First-principles data

crystal  symmetry  system  measured  theory  remark  calculated band gap [eV]
ZrMoWO8  P3m1  -  -  r2SCAN  -  3.77
PdAu2Sn4(0 1 0) surface  C2/m  4.2 Å film  -  HSE06  -  0.00
Li2UN2  P-3m1  -  -  HSE06  doubtful  1.28
Pd4Ni2Ge2Si(0 1 0) surface  Amm2  10.9 Å film  -  r2SCAN  -  0.00
Au2In2SnBi  R3m  -  -  HSEsol  -  0.00
Rh5Pt3(1 1 0) surface  P4/mmm  3.8 Å film  -  HSE06  -  0.00
Co5Al6  Immm  -  -  PBEsol  -  0.00
AgCrTe2  R-3m  -  -  PBEsol  -  0.00
GaAl3P3As  P3m1  (11-20) surface, 5.8 Å film  -  HISS  -  2.12
β-MoGe2  I4/mmm  -  MoGe2 (phase not stated): band gap 0 eV (metallic, no gap)  HSE06  -  0.00
La4PdZn  P4/mcc  -  -  PBEsol  -  0.00
MgTeO4  F-43m  -  -  HSE06  -  4.72
HfNi6Si6  P6/mmm  -  -  r2SCAN  -  0.00
Rb2BaSn2Se4  C2/m  -  -  HSE12  -  1.31
Mg4Ag3(1 0 0) surface  I4/mmm  6.6 Å film  -  HSE06  -  0.00
ScMnGe  Pnma  -  -  HSE06  not the ground state  0.00
Pt3RhAl4  Im-3m  -  -  HSE06  -  0.00
HfPt2Au  P4/mmm  (110) surface, 9.7 Å film  -  HSE06  -  0.00
Cs2Rb2AgAu3S2Se2  P1  -  -  r2SCAN0  doubtful: the cells may differ in a second way, such as a distortion that only some of them made, so their differences needn't come from the stated change  3.35
MgBePbGeP4  I-4  -  -  r2SCAN  -  0.67
Sn4Cd3HgSe8  R3m  -  -  r2SCAN+D3(BJ)  -  0.56
WSi  -  thin (101)-oriented layer, about 11 Å thick, with C for the outermost Si  -  HSE06  -  0.00
FrCsH2O2  Cm  -  -  HSE06  -  4.68
Pd2Ga2Al  -  (10-10) film, about 11 Å thick (on the ordered crystal's own axes), with Zn for the outermost Ga  -  HSE06  -  0.00
V5Ir  Cmmm  -  -  r2SCAN  -  0.00
CaRhSiN  P4/nmm  -  -  HISS+SOC  -  0.00
BaIn3Bi2  C2/m  (110) surface, 15.9 Å film  -  PBEsol  -  0.00
SrMnZrN3(0 0 1) surface  P2_1/m  14.6 Å film  -  HISS  -  0.00
CaCu3(11-20) surface  R-3m  8.2 Å film  -  PBEsol  -  0.00
Mg3Pd2Ag3(10-10) surface  P-62m  12.6 Å film  -  mBEEF  -  0.00
ilmenite-type zinc metastannate(10-11) surface  -  4.4 Å film  bulk ZnSnO3 (R-3): optical gap 3.7 eV (at an unstated temperature, by optical absorption)  HISS  -  4.11
Pb4SnS2Se3(0 1 0) surface  Cm  4.2 Å film  -  r2SCAN  -  1.68